First-principles data

We ran r2SCAN on rhombohedral YCrO$_3$ in No. 167 (on the lattice of LaCrO3) and found that its largest local spin magnetic moment μ$_{spin}$ is 2.442 μ_B. Experiment gives unstrained YCrO3 (Pnma) an ordered moment of 2.96 μB (for Cr, 4.2 K).
We ran r2SCAN on FeAsSiO in P4mm (remark: not the ground state; doubtful: two programs disagree under PBEsol) and found that its largest local spin magnetic moment μ$_{spin}$ is 3.523 μ_B.
When trigonal Li$_2$NiO$_2$ in No. 164 is calculated with SCAN, the largest local spin magnetic moment μ$_{spin}$ is 1.675 μ_B.
When trigonal ZrMn$_2$O$_6$ in No. 162 is calculated with HSE06 (remark: not the ground state), the largest local spin magnetic moment μ$_{spin}$ is 2.709 μ_B.
We ran HSE06 on monoclinic MnF$_2$Cl$_2$ in No. 13 (at 4.5 GPa) (remark: doubtful: differences from other cells or methods may come from unequal k-meshes, smearings or other settings) and found that its largest local spin magnetic moment μ$_{spin}$ is 2.788 μ_B.
We ran HSE03 on trigonal BaIrSiO$_6$ in No. 149 (+1% uniaxial strain along [11-20]) and found that its largest local spin magnetic moment μ$_{spin}$ is 1.351 μ_B, its total energy per atom referenced to zero strain is 0.735 meV atom⁻¹ and its uniaxial stress (+ tensile, − compressive) is 1.724 GPa.
We ran r2SCAN on Cs2BaMnBr6 in P-3m1 (on the lattice of Cs2SrMnBr6) and found that its largest local spin magnetic moment μ$_{spin}$ is 4.613 μ_B.
We ran r2SCAN on trigonal HfVPtS$_6$ in No. 156 and found that its largest local spin magnetic moment μ$_{spin}$ is 1.319 μ_B.
We ran r2SCAN on AlB2-type MnB2 in P6/mmm (+2.25% shear strain between [0001] and [11-20]) (remark: doubtful: the result may have an error that comes from the set-up or the analysis) and found that its largest local spin magnetic moment μ$_{spin}$ is 2.984 μ_B. In the lab, unstrained MnB2 (P6/mmm) shows an ordered moment of 2.6 μB (powder, for Mn, neutron diffraction).
We ran rSCAN on rhombohedral MoCl$_3$ in No. 167 and found that its largest local spin magnetic moment μ$_{spin}$ is 1.992 μ_B.
We ran r2SCAN on hexagonal Cd$_2$MnS$_3$ in No. 186 (+2% biaxial strain in the (11-20) plane) (remark: not the ground state) and found that its largest local spin magnetic moment μ$_{spin}$ is 4.456 μ_B, its total energy per atom referenced to zero strain is 4.989 meV atom⁻¹ and its ⟨σ$_∥$⟩ (tension positive) is 1.679 GPa.
We ran WC on monoclinic MgVO$_2$ in No. 12 (+2% uniaxial strain along [100], other dimensions held) and found that its largest local spin magnetic moment μ$_{spin}$ is 1.978 μ_B.